Computed values

## CoNi3Si4 in R3, +3% biaxial strain in the (11-20) plane
MACE-MPA-0 (machine-learned potential) results
cell volume per atom: 11 Å3/atom

## SrPb3Po4 in Pm-3m
PET-MAD-S 1.6 (machine-learned potential) results
arithmetic mean of the Voigt and Reuss shear moduli: 10.09 GPa
Young's modulus (Voigt–Reuss–Hill average): 27.76 GPa
c11: 96.19 GPa
c12: 7.54 GPa
c44: 1.09 GPa
Poisson's ratio from the Hill-averaged bulk and shear moduli: 0.375

## C14H14N4O6 in P-1, +1.2% uniaxial strain along [010]
RS-DDH results
calculated electronic band gap: 5.2 eV

## In3GaAl2Sb6 in Pmm2
PBEsol results
cell volume per atom: 32 Å3/atom

## Na3OsS4 in I4/mmm
TASK results
average DOS within approximately ±0.2 eV of the Fermi level: 0.620 states/eV per atom

## Rb2Pb2AsP in R3m, on the lattice of Cs2Pb2AsP
HSE06 results
calculated electronic band gap: 0.6 eV

## LiMoPO in Pmma
r2SCAN results
cell volume per atom: 14 Å3/atom

## C3H6N8 in P-1, at 4 GPa
rVV10 results
cell volume per atom: 8 Å3/atom
measured: C3H6N8 (P-1) at ambient pressure: volume 8.57 Å³/atom (150 K, diffraction)